W₂V₄C₃As₃ (C2/c, No. 15)
functional: r²SCAN
atomic volume: 12.3 Å³/atom

OsPbF₆ (P-1, No. 2)
functional: r²SCAN
atomic volume: 15.8 Å³/atom

C11H8Cl2N2OS (P-1)
functional: r²SCAN+rVV10
atomic volume: 11.4 Å³/atom

Ba₂TeSe₅ (Cm, No. 8)
functional: r²SCAN+rVV10
atomic volume: 30.8 Å³/atom

Pd₈TaMg₂ (C2/m, No. 12)
functional: r²SCAN
atomic volume: 15.3 Å³/atom

RbAs₂Se₄ (P-1, No. 2)
functional: r²SCAN+rVV10
atomic volume: 27.4 Å³/atom

Ca3BiP (Pmmn)
functional: r²SCAN+rVV10
atomic volume: 29.2 Å³/atom

Hg₃As₂Br₂ (P-1, No. 2)
functional: r²SCAN+rVV10
atomic volume: 27.4 Å³/atom

NpSm₃Pr₂N₆ (C2/m, No. 12)
functional: r²SCAN
atomic volume: 16.4 Å³/atom

Fe₄YSi (Cmmm, No. 65)
functional: r²SCAN
atomic volume: 14.6 Å³/atom

AuTa2Se6 (C2/m)
functional: r²SCAN+rVV10
atomic volume: 22.8 Å³/atom

Cu₃P₂O₈ (P2₁/c, No. 14)
functional: r²SCAN
atomic volume: 10.5 Å³/atom
experiment: Cu3P2O8 (P-1): volume 10.82 Å³/atom (diffraction)